Computed values

As measured, Sr2GaTaO6 (I4/m) has a volume of 12.27 Å³/atom (298 K, diffraction). According to DFT (PBEsol), Sr2GaTaO6 (Fm-3m) has a volume per atom of 12.3 Å³ per atom. According to DFT (r2SCAN), LuTa3O9 (P21/m) has a volume per atom of 12.2 Å³ per atom. According to DFT (r2SCAN), ordered Sn₀.₅Si₀.₅O₂ (F-43m) has a volume per atom of 22.1 Å³ per atom. According to DFT (LDA), Ti2GaAl (Cmmm) has a volume per atom of 15.0 Å³ per atom. According to DFT (PBE), ordered Ge₁.₅Si₁.₅N₄ (P-6) (+3.6% biaxial strain in the (0001) plane) has a volume per atom of 12.3 Å³ per atom. According to DFT (r2SCAN), MgAg₂In (Fm-3m) has a volume per atom of 18.7 Å³ per atom. At the WC level, InGaAsP (Cm) (-3% biaxial strain in the (010) plane) shows a volume per atom of 23.6 Å³ per atom. At the DFT (PBEsol) level, Pt3PdGe2Si2 (Pm) shows a volume per atom of 15.5 Å³ per atom. When LiTaO3 (R3c) is measured, the volume is 10.57 Å³/atom (293 K, diffraction). At the MACE-MPA-0 (machine-learned potential) level, LiTaO3 (Cmcm) shows a volume per atom of 14.8 Å³ per atom. At the PET-MAD-S 1.6 (machine-learned potential) level, Hg3Bi2 (Pn-3m) shows a volume per atom of 34.4 Å³ per atom. According to DFT (PBEsol), ScZnAlC2 (P-4m2) (at 6 GPa) has a volume per atom of 12.6 Å³ per atom. At the DFT (LDA) level, Sr2HfPbO6 (Amm2) shows a volume per atom of 14.1 Å³ per atom. In experiments on SiO2 (P41212), the volume is 14.35 Å³/atom (diffraction). At the DFT (LDA) level, cristobalite SiO₂ (P4₁2₁2) shows a volume per atom of 13.8 Å³ per atom. At the EAM (force field) level, FePtPdNi (Pmmm) (+2% biaxial strain in the (001) plane) shows a volume per atom of 13.0 Å³ per atom. At the PET-MAD-S 1.6 (machine-learned potential) level, In4GaP3As2 (R3m) (+1.2% biaxial strain in the (0001) plane) shows a volume per atom of 26.1 Å³ per atom. According to DFT (PBEsol), Sr₂SeSO₂ (Cc) has a volume per atom of 20.9 Å³ per atom.